Within r2SCAN meta-GGA, Bi6Cr3Cs3SbSn2 (Pm) is found to have a mean atomic volume of 38.1 Å³/atom. Within r2SCAN meta-GGA, Ni7Pd (P4/mmm) is found to have a mean atomic volume of 11.1 Å³/atom. Within r2SCAN meta-GGA, CeSn3 (Pm-3m) is found to have a mean atomic volume of 26.3 Å³/atom. When it is measured, the volume is 26.14 Å³/atom (diffraction). Al2CrF9 (P-3m1) was studied in r²SCAN+U, where its mean atomic volume equals 12.3 Å³/atom. Within r2SCAN meta-GGA, BCrNiO4 (Pnma) is found to have a mean atomic volume of 8.9 Å³/atom. Within r2SCAN meta-GGA, Br2SnY2 (P-3m1) (no spin) is found to have a mean atomic volume of 32.4 Å³/atom. Within r2SCAN meta-GGA, Ba2RhZn3 (P63/mmc) is found to have a mean atomic volume of 24.6 Å³/atom. Cl4PdRb2 (P4/mmm) was studied in DFT (PBE), where its mean atomic volume equals 34.6 Å³/atom. MoO8P2 (C2) was studied in r²SCAN+U, where its mean atomic volume equals 12.6 Å³/atom. Within r²SCAN+rVV10, AgCl7Ta (C2/m) is found to have a mean atomic volume of 26.0 Å³/atom. Ta2VRu3 (Cmmm) was studied in DFT (PBE), where its mean atomic volume equals 15.3 Å³/atom. Within r²SCAN+U, ClFeLiMoO4 (P21/m) is found to have a mean atomic volume of 15.4 Å³/atom. Measurements on it find a volume of 15.05 Å³/atom (diffraction).